TmAu3 (Pmmn): theory against experiment

Volume: calculated: revTPSS 18.64 Å³/atom; DFT-HSE06 19.27 Å³/atom; DFT-PBE 19.65 Å³/atom; optB88-vdW 19.6 Å³/atom; DFT-PBEsol 18.58 Å³/atom; HSE06+D3 18.2 Å³/atom; MACE-MPA-0 (a learned potential that was trained on PBE), at its own relaxed structure and not DFT's 19.67 Å³/atom; vdW-DF-cx 18.74 Å³/atom; r2SCAN+D4 18.94 Å³/atom; DFT-r2SCAN 19.16 Å³/atom; DFT (LDA) 18.02 Å³/atom; BLYP 21.17 Å³/atom; LAK 20.75 Å³/atom; rVV10 20.22 Å³/atom | expt.: 18.83 Å³/atom (diffraction)